ordered Al0.5In0.5N in P4/mmm by PBE => volume per atom 11.0 Å³ per atom
ordered Mg0.5Zn0.5Se in P63mc, (10-10) slab, 3.5 Å thick by PBEsol => E_surf 0.36 J/m²
LiGaO2 in P41212, (001) slab, 8.0 Å thick by LDA => computed direct gap E_g,dir 2.597 eV [observed: bulk LiGaO2 (orthorhombic, Pna21): band gap = 5.6 eV]
InGa2P3 in P3m1, neutral Ga_i center, 24-atom simulation cell by PBEsol => maximum host-atom displacement Δr_max 0.150 Å
WSSe in R3m by PBE+D3(BJ) => unit-cell parameter a 3.218 Å, unit-cell parameter c 18.60 Å, ρ_calc 8.806 g/cc, average nearest-neighbor distance 2.452 Å, average layer-to-layer distance 6.199 Å
CuAu-ordered GaP0.5As0.5 in P-4m2 by PBEsol => unit-cell parameter a 3.923 Å, unit-cell parameter c 5.545 Å
NaLiSe in F-43m, (110) slab, 4.6 Å thick by PBE (remark: doubtful: the cells may differ in a second way, such as a distortion that only some of them made, so their differences needn't come from the stated change) => ionization potential 4.31 eV
tungstenite (WS2) in P63/mmc, two-dimensional structure, 1 monolayer by optB88-vdW => conduction band minimum below the vacuum level 4.10 eV [observed: WS2 (R3m): electron affinity = 3.62 eV (film, 1 layer, inverse photoemission with UPS)]
BaMgSi in P4/nmm, (100) slab, 4.6 Å thick by PBEsol => E_surf 0.65 J/m²
hexagonal close-packed Lu, (0001) slab, 8.0 Å thick by r2SCAN+SOC (remark: doubtful: it includes the strain energy of another functional's geometry) => E_surf 1.30 J/m²
WMoN2 in P63/mmc by PBE => ΔE_f -0.27 eV/atom
Hf2ZrTiO8 in C222 by PBEsol+U => E_mix (ref. HfTiO4 and HfZrO4, both I-4m2) 5.807 meV per atom